PBEsol gives NbRuCuAl (space group Pmmm) a density of states within about 0.2 eV of the Fermi level of 0.512 states/eV per atom and a mean Fermi velocity of 5.127 10⁵ m/s. Stillinger-Weber (force field) predicts that Cd₃Hg₃Zn₂Se₈ (cadmium mercury zinc selenide) (space group No. 35) (ε_biax = +2.4% in the (001) plane) has a volume of 27 Å³/atom. PET-OMat-S (machine-learned potential) predicts that Ga2B3N3P2 (space group Cm) has a volume of 10 Å³/atom. SevenNet-0 (machine-learned potential) predicts that Ba₂HfRuO₆ (barium hafnium ruthenium oxide) (space group No. 123) (ε_biax = +0.8% in the (001) plane) (remark: not the ground state) has an energy relative to the unstrained cell of 1.549 meV/atom and a mean in-plane stress, positive in tension of 2.167 GPa. PET-OMat-S (machine-learned potential) predicts that Ga₅AlP₄As₂ (space group No. 156) has a volume of 22 Å³/atom. rev-vdW-DF2 gives Ge₂BiSbTe₅ (space group No. 160) (ε_biax = +0.8% in the (0001) plane) a volume of 31 Å³/atom. PBEsol predicts that rutile TiO₂ (space group No. 136) has a volume of 10 Å³/atom. As measured, TiO2 (P42/mnm) has a volume of 10.41 Å³/atom (diffraction). GW (G0W0@PBE) gives Cu₂O (copper oxide) (space group No. 224) a calculated smallest direct gap of 0.787 eV. Experiment gives it a band gap of 2.1 eV (298 K). MACE-MPA-0 (machine-learned potential) gives InAl₃SbAs₃ (space group No. 160) an elastic constant C44 of 21.70 GPa, a Poisson's ratio (Hill average) of 0.321, a Vickers hardness (empirical estimate) of 3.739 GPa, a longitudinal speed of sound in a polycrystal of 4.664 km/s, a transverse speed of sound in a polycrystal of 2.396 km/s and an elastic Debye temperature of 269.4 K. MACE-MPA-0 (machine-learned potential) predicts that intermetallic CoNi₇Al₈ (space group No. 47) has an energy of formation of -0.7 eV/atom. PET-OMat-S (machine-learned potential) gives BaSrZr₂O₆ (barium strontium zirconium oxide) (space group No. 225) an energy relative to the Amm2 order of 3.366 meV/atom. AM05 gives SnGeSi2O8 (space group Imm2) (+1.5% uniaxial strain along [010]) a calculated band gap of 2.5 eV.